DFT results

When Be3ZnO4 (I-42m) (+0.5% biaxial strain in the (001) plane) is calculated with DFT-PBE, the calculated energy band gap is 4.5 eV. When SrSnO₃ (strontium tin oxide) (Imma, orthorhombic) ([100] axis strained uniaxially by +2.4%) is calculated with DFT-PBE, the V/N is 14 Å^3/atom. In the lab, unstrained SrSnO3 (Pnma) shows a volume of 13.07 Å³/atom (diffraction). When TiO₂ (anatase) ([110] axis strained uniaxially by +0.5%) is calculated with DFT-PBE, the average strain perpendicular to the loading direction is -0.209 %. We ran DFT-PBEsol on Y₂SrTiO₆ (yttrium strontium titanium oxide) (R32, rhombohedral) and found that its CBM effective mass is 0.99 m_0. When TiMo3N4 (P2/m) (-1.6% biaxial strain in the (100) plane) is calculated with DFT-r2SCAN, the V/N is 10 Å^3/atom. When InGaAl2Sb4 (Cm) is calculated with DFT (LDA) (remark: doubtful: it includes the strain energy of another functional's geometry), the ΔE_f is -0.1 eV atom⁻¹. We ran PET-OMAD-S (machine-learned potential) on Sn7Ge (P-43m) (+1.5% biaxial strain in the (110) plane) and found that its V/N is 34 Å^3/atom. We ran PET-MAD-S 1.6 (machine-learned potential) on Y2Sc5N7 (R-3m) (+2% biaxial strain in the (0001) plane) and found that its V/N is 13 Å^3/atom. We ran rev-vdW-DF2 on MnFeBr6 (R3) (+2.4% biaxial strain in the (0001) plane) and found that its ε_zz (z normal to the (0001) plane) is -1.046 %. When the Mo-Co compound MoCo (Pm3̄m, cubic) is calculated with DFT-PBEsol (remark: not the ground state), the magnetic moment is 0.9 μB/atom. We ran DFT-PBE on L12 NiPt₃ (remark: not the ground state) and found that its elastic tensor component C44 is 100.8 GPa and its largest on-site spin moment is 0.767 μB. We ran DFT (LDA) on a freestanding sheet of MoTe₂ (molybdenum telluride) (uniaxial strain of +1.6% in the sheet plane, transverse to the shortest primitive vector, no Poisson relaxation) and found that its calculated energy band gap is 1.1 eV. When TaWPt2Te8 (P2/m) is calculated with AM05, the density of states within about 0.4 eV of the Fermi energy is 0.581 states/eV per atom. We ran HSE06@PBE on Cd1 Se3 Te1 Zn3 (Cm, monoclinic) and found that its calculated smallest direct gap is 1.214 eV. When YIn4N5 (C2/m) is calculated with MACE-MPA-0 (machine-learned potential) (remark: without LO-TO splitting), the highest Γ-point phonon frequency is 505 cm⁻¹. When Mo1 S3 Se3 W2 (Cm, monoclinic) (-1.6% (001) biaxial strain) is calculated with GFN1-xTB (tight binding), the calculated energy band gap is 1.3 eV. When Fe4 S1 Te3 (I4mm, tetragonal) (under 12 GPa) is calculated with PBE+D3(BJ), the V/N is 17 Å^3/atom. We ran DFT-PBEsol on C3 Ge1 Sn1 (Cm, monoclinic) and found that its density of states within about 0.2 eV of the Fermi energy is 0.060 states/eV per atom. When Zn5SSe3Te (Imm2) is calculated with DFT (LDA), the CBM effective mass is 0.10 m_0. We ran DFT-PBE on HfZr₂NbO₈ (hafnium zirconium niobium oxide) (R3̄m, rhombohedral) (under 5 GPa) (remark: doubtful) and found that its density of states within about 0.4 eV of the Fermi energy is 0.315 states/eV per atom. When B2NP (P-6m2) is calculated with rVV10 (remark: without LO-TO splitting), the highest Γ-point phonon frequency is 1326 cm⁻¹. When PtCoSi₄ (platinum cobalt silicide) (R3̄m, rhombohedral) is calculated with DFT-PBE (remark: doubtful: it includes the strain energy of another functional's geometry), the ΔE_f is -0.4 eV atom⁻¹. When Li1 P1 Te2 (R3m, rhombohedral) is calculated with DFT-PBE, the mass density is 4.007 g cm⁻³, the avg. NN distance r_NN is 2.614 Å, the a-axis length is 4.681 Å, the c lattice constant is 19.20 Å and the average of the 4 shortest interatomic distances from the P site is 2.688 Å. We ran PET-OMAD-S (machine-learned potential) on BaNi₂As₂ (barium nickel arsenide) (C2/m, monoclinic) (+1.2% (001) biaxial strain) and found that its V/N is 20 Å^3/atom.